First-principles data

With DFT-HSE06, we obtain for Pm2O3 (C2/m) (remark: 4f levels left out) a computed least direct gap of 5.33 eV.

With a learned potential, on slabs that it relaxed and DFT didn't, we obtain for stannite Cu$_2$HgSiTe$_4$ (I$\bar{4}$2m) a mean surface energy of the equilibrium shape, from slabs that a learned potential relaxed and DFT didn't of 0.49 J/m², a share of the equilibrium shape on its main form of face, from slabs that a learned potential relaxed and DFT didn't of 37 %, a flatness of the equilibrium shape, from slabs that a learned potential relaxed and DFT didn't of 1.22, an elongation of the equilibrium shape, from slabs that a learned potential relaxed and DFT didn't of 1 and a sphericity of the equilibrium shape, from slabs that a learned potential relaxed and DFT didn't of 0.94.

Calculations on a neutral In vacancy (V$_{\mathrm{In}}$) in inverse spinel cadmium thioindate (Imma) (In-rich) with DFT-r2SCAN yield a formation energy of 3.7 eV.

With r2SCAN+rVV10, we obtain for cubic C3 Sc2 Y2(1 0 0) surface (I2$_1$3) a semilocal ionisation energy of 2.89 eV and a semilocal electron affinity of 2.10 eV.

Calculations on tetragonal Be1 Hg1 S2 (I$\bar{4}$2d) with G₀W₀@r2SCAN yield a computed band gap by G0W0 of 2.82 eV.

With DFT-r2SCAN, we obtain for orthorhombic Ca3 Pd2 Rh1 Sr3(0 1 0) surface (Pnma) a work function of 2.7 eV.

With DFT-r2SCAN, we obtain for trigonal Co7 Cu2 Fe1 Te2 (P$\bar{3}$m1) (remark: the magnetic order is undecided) a net magnetic moment of 1.4 μB per atom.

With r2SCAN+rVV10, we obtain for orthorhombic Cd2 Hg2 Se1 Te3 (Pmm2) a formation energy of -0.4 eV per atom.

With a learned potential, on a structure that the potential relaxed and DFT didn't, we obtain for rhombohedral C7 Pb1 Sn1 Ta6 Zr3 (R3m) a volume by a learned potential, on a structure that it relaxed and DFT didn't of 13.88 Å³ per atom, a formation energy by a learned potential, on a structure that it relaxed and DFT didn't of -0.742 eV per atom and an energy above rivals by a learned potential, on a structure that it relaxed and DFT didn't of 51 meV per atom.

Calculations on monoclinic As1 Ca1 Mg2 P1 (P2/c) (start: r²SCAN) with G₀W₀@r2SCAN yield a least direct gap by G0W0 from r2SCAN of 2.54 eV and an excess of the least direct gap over the band gap by G0W0 from r2SCAN of 0.00 eV.

With DFT-r2SCAN, we obtain for tetragonal Ta1 W4(1 0 3) surface (I4/mmm) a surface energy of 3.9 J/m².

Calculations on triclinic Al1 Br8 Pa1 (P1) with DFT-r2SCAN yield a net magnetic moment of 0.0 μB per atom.

Calculations on tetragonal I2 Na2 Sr1 Te1 (P4/nmm) with DFT-HSE06 yield a computed band gap of 2.8 eV.

Calculations on La(SH)2Cl (P21/m) with r2SCAN+rVV10 yield a density of 3.46 g/cm³, an energy above competing phases of -8 meV/atom and a cohesive energy of 4.17 eV/atom.

Calculations on orthorhombic Al2 Nb1 Ti1(2 0 1) surface (Cmmm) with DFT-r2SCAN yield a surface energy of 1.9 J/m².

Calculations on tetragonal Ga2 Pd2 Pr1 (P4/nmm) with DFT-r2SCAN (remark: 4f moments left out) yield a net magnetic moment of 0.0 μB per atom.

When TaIrSn (F-43m) is measured, the optical gap is 2.4 eV (diffuse reflectance). Calculations on half-Heusler TaIrSn with DFT-HSE06 yield a computed band gap of 1.6 eV.

With r2SCAN+U+V, we obtain for RbTl3Cr2V2Cl12 (Pm) (element: Cr) a mean U by linear response in r2SCAN of 5.35 eV and a mean V to the ligands by linear response in r2SCAN of 0.13 eV.

With the study of adsorption in HSE06+D4 (starting from r2SCAN's structures), we obtain for the (100) surface of MnGaO3 (P-1) (slab: large) an adsorption energy of OH by HSE06+D4 of 1.37 eV.

Calculations on rhombohedral lithium indium disulfide (LiInS$_2$) (R$\bar{3}$m) with G₀W₀@r2SCAN (with r2SCAN's spin-orbit coupling added) yield a computed least direct gap by G0W0 with spin-orbit coupling of 3.24 eV and a computed excess of the least direct gap over the band gap by G0W0 with spin-orbit coupling of 0.20 eV.

Calculations on trigonal C3 O6 Sc1 Ti6 (P$\bar{3}$1m) with DFT-r2SCAN yield a density of 4.41 g/cm³, an energy above competing phases of 35 meV/atom, a cohesive energy of 6.96 eV/atom and a states at Fermi level of 0.26 per eV per atom.

With DFT-r2SCAN, we obtain for Zr2TiSi2 (P4/mbm) a net magnetic moment of 0.0 μB per atom.

Calculations on trigonal As3 O12 Sb1 Sr2 (P$\bar{3}$1m) (gap: HSE06, wavelength: 589, thickness: 500) with r2SCAN with independent particles and HSE06's gap, where absorption reaches 1 per μm (remark: by direct transitions alone, 0.54 eV above the indirect gap) yield a photon energy at which absorption reaches 1 per μm of 5.80 eV.

Calculations on monoclinic Ag2 Pd1 Rb2 Te3 (P2$_1$/m) with r2SCAN+rVV10 yield a formation energy of -0.6 eV per atom.

Calculations on monoclinic Li2 O11 V4 (C2/m) with r2SCAN+U+rVV10 yield a computed least direct gap of 2.81 eV.

With DFT-r2SCAN, we obtain for B2 TiRu (Pm-3m) a density of 8.58 g/cm³, an energy above competing phases of -266 meV/atom, a cohesive energy of 6.33 eV/atom and a states at Fermi level of 0.23 per eV per atom.

With DFT-HSE06, we obtain for tetragonal Ra1 S4 W1 (I4$_1$/acd) a computed band gap of 2.9 eV.

Calculations on Th2CuAl2Si3 (P3m1) with DFT-r2SCAN yield a shear modulus of 61 GPa and a Young's modulus of 153 GPa.

With DFT-r2SCAN, we obtain for a H interstitial (H$_{\mathrm{i}}$) in hexagonal Gd1 Li1 Sn1 (P6$_3$mc) (remark: in a cell of 24 atoms) a binding energy of one added H atom of 0.10 eV and a volume that one added H atom takes up of 0.3 Å³.

Calculations on tetragonal As3 In4 Se1 (I$\bar{4}$2m) with r2SCAN+rVV10 yield a shear modulus of 12 GPa and a Young's modulus of 32 GPa.

With r2SCAN+rVV10, we obtain for CdIn2GeN4 (I-4) a bulk modulus of 155 GPa.

With DFT-r2SCAN, we obtain for the (021) surface of Ba16CaPt7O24 (Amm2) (remark: may be polar) a surface energy of 0.8 J/m².